Calculated properties

Task: estimate the PBE result for YAlGe (space group Cmcm).
Answer: volume 20.5 Å³/atom
Experimentally, it has a volume of 20.31 Å³/atom (diffraction).

Q: What does r2SCAN give for hexagonal ordered CdTe0.5Se0.5 (space group P6_3mc, No. 186)?
A: The density is 5.594 g/cm³, the mean distance to the nearest neighbour is 2.704 Å, the lattice constant a is 4.488 Å, the lattice constant c is 14.68 Å and the mean distance from Te to its 4 nearest neighbours is 2.809 Å.

Q: What does LDA give for a sheet of In2GaSe4 (two layers, turned 180°, Se over In)?
A: The density of states within about 0.2 eV of the Fermi level is 0.441 states/eV per atom.

Q: What does MACE-MPA-0 (machine-learned potential) give for Ir4NiCu3 (space group P2)?
A: The volume is 13.2 Å³/atom.